PET-OMat-S+D3(BJ) (machine-learned potential) gives KLiRbIrH6 (F-43m) (remark: without LO-TO splitting) a highest Γ-point phonon frequency of 2232 cm^-1. DFT (r2SCAN) predicts that Sn7C (P-43m) (remark: without LO-TO splitting) has a highest Γ-point phonon frequency of 427 cm^-1. DFT (PBEsol) gives orthorhombic KAuS (Cmcm, no. 63) an atomic volume of 26.9 Å³ per atom. Experimentally, it has a volume of 26.89 Å³/atom (diffraction). DFT (r2SCAN) predicts that orthorhombic ZrGeO4 (zirconium orthogermanate) (Cmmm, no. 65) has a harmonic mean of the directional hole effective masses of 1.716 m_0. DFT (r2SCAN) predicts that triclinic Ba2Sb3AsBi2 (P1, no. 1) has an average distance from Sb to its 2 nearest neighbors of 2.849 Å. DFT (PBEsol) predicts that tetragonal HgZnGe2Bi4 (I-4, no. 82) has an atomic volume of 32.8 Å³ per atom. MACE-MPA-0 (machine-learned potential) gives SmIr2Ge2 (I4/mmm) a stiffness matrix element C44 of 60.32 GPa, a polycrystalline Poisson's ratio ν (Hill average) of 0.290, a longitudinal sound speed in the polycrystalline material of 4.341 km/s, a vt (polycrystal) of 2.361 km/s and a θD from elastic constants of 298.4 K. revTPSS gives tetragonal SnSbO2I (I4mm, no. 107) (remark: doubtful) a harmonic mean of the directional hole effective masses of 1.027 m_0. SOGGA11 gives Mo2WMn6Pt3 (C2/m) (remark: doubtful: it includes the strain energy of another functional's geometry) a formation energy from the elements of -0.17 eV per atom. DFT (r2SCAN) gives GaAlN2 (Pmmn) (-3% biaxial strain in the (100) plane) a lattice constant a of 2.958 Å, a unit-cell parameter b of 4.004 Å, a c-axis lattice parameter of 5.679 Å, a mass per unit volume of 6.157 g/cm^3, an avg. NN distance rNN of 2.002 Å and a minimum first-shell coordination distance d_min of N of 2.002 Å. r2SCAN+rVV10 gives orthorhombic CrRh (Pmma, no. 51) (pressurized to 6 GPa) an atomic volume of 12.2 Å³ per atom. DFT (PBEsol) predicts that tetragonal Sr2PdZnN (P4/mmm, no. 123) has a lowest optical phonon frequency at Γ (imaginary shown as negative) of 37.93 cm^-1, a 300 K lattice-scattering resistivity in the basal plane of 33.41 μΩ-cm, a phonon-induced electrical resistivity in the c direction at room temperature of 21.72 μΩ-cm, an electron-phonon mass enhancement parameter λ of 0.452 and a mean free path of electrons at room temperature of 7.519 nm. DFT (PBEsol) gives BeZn3Te4 (P-4m2) (-2.4% biaxial strain in the (100) plane) a ΔE vs. the undeformed cell of 10.10 meV atom⁻¹ and an average in-plane stress (σxx + σyy)/2 (tensile > 0) of -2.586 GPa. DFT (r2SCAN) predicts that tetragonal MgHgSe2 (I-42d, no. 122) has a formation energy from the elements of -0.85 eV per atom. DFT (r2SCAN) predicts that Al5InAs6 (P-31m) has a mass per unit volume of 5.092 g/cm^3, an avg. NN distance rNN of 2.639 Å, a lattice constant a of 6.588 Å, a c-axis lattice parameter of 6.067 Å, an average distance from Al to its 6 nearest neighbors of 2.652 Å and an average distance from In to its 6 nearest neighbors of 2.761 Å. DFT (LDA) gives cubic TaW2Mo (F-43m, no. 216) a formation energy from the elements of -0.12 eV per atom.